formula & space group & case & functional & volume [Å^3/atom] & experiment \\
\hline
Pt10Zn3Sn3 & Amm2, No. 38 & ε_biax = -1.2% in the (100) plane & GGA-PBEsol & 16 & - \\
MgTe & Fm-3m & +1% biaxial strain in the (001) plane & r²SCAN & 27 & unstrained MgTe (P63mc): volume 33.00 Å³/atom (diffraction) \\